DFT results

With r²SCAN, we obtain for neutral Au on the Ti site (Au(Ti)) in TiAu₄Zn₃ (space group P4/mmm, tetragonal) (32-atom simulation cell) a density of states within about 0.4 eV of the Fermi level of 0.439 states/eV per atom.
With v2-sregTM, we obtain for Sn substituting for Ga in B2 CoGa (space group Pm-3m) (1 in 16) a density of states within about 0.4 eV of the Fermi level of 0.485 states/eV per atom, a spin polarisation near the Fermi level of 35.13 %, a net spin moment of the cell of 5.373 μB and a largest spin moment on one atom of 0.475 μB.
Calculations on Fe₁₀CoPd (space group C2/m, monoclinic) with PBEsol (remark: doubtful: two programs disagree under PBEsol) yield a density of states within about 0.4 eV of the Fermi level of 0.854 states/eV per atom.
With r²SCAN, we obtain for a Pd₅Au₇(100) slab (space group C2/m, monoclinic) (thickness t = 12.8 Å) a theoretical band gap of 0.00 eV.
Calculations on Au replacing Pt (Au(Pt)) in PtCoO₂ delafossite (1/7 substitution) with r²SCAN+rVV10 yield a substitution energy of 1.02 eV.
With WC, we obtain for RhPS (space group P2₁3, cubic) a theoretical band gap of 1.46 eV.
Calculations on a Ta₃Ni₄(100) slab (space group I4/mmm, tetragonal) (thickness t = 4.7 Å) with HSE06 yield a theoretical band gap of 0.00 eV.
With mBEEF, we obtain for a two-dimensional (2D) nanosheet of rhombohedral chromic chloride (thickness 1 layer) an ionization potential of 7.83 eV.
In experiments on undoped Cu2ZnGeS4 (I-4), the band gap is 2.25 eV (single crystal, spectroscopic ellipsometry at room temperature). With HSE06, we obtain for Pb replacing Cu (Pb(Cu)) (site 1 of 2) in kesterite-type CZGeS (1/8 substitution) a theoretical widest gap near the Fermi level of 1.268 eV and a theoretical gap between filled and empty levels of 0.000 eV.
Calculations on SrCaMg2Hg4Al4 (space group C2/m) with PET-MAD-S 1.6 (machine-learned potential) yield a shear modulus (Hill average) of 24.83 GPa, a Young's modulus (Hill average) of 65.08 GPa, a highest zone-centre vibration of the computed cell of 296.7 cm⁻¹, an energy of mixing from CaMgHg2Al2 and SrMgHg2Al2 in the P-3m1 structure of 6.035 meV/atom, a Poisson's ratio (Hill average) of 0.310 and a longitudinal speed of sound in a polycrystal of 3.663 km/s.
With LDA, we obtain for Ga replacing Fe (Ga(Fe)) in a sheet of Fe₂NiTe₂ (1/8 substitution) (remark: doubtful: it includes the strain energy of another functional's geometry) a substitution energy of 0.22 eV.
Calculations on Ca₂Pb₂Te₃S (space group I4/mmm, tetragonal) with MS0 yield a hole mass (harmonic mean over directions) of 0.110 m_e.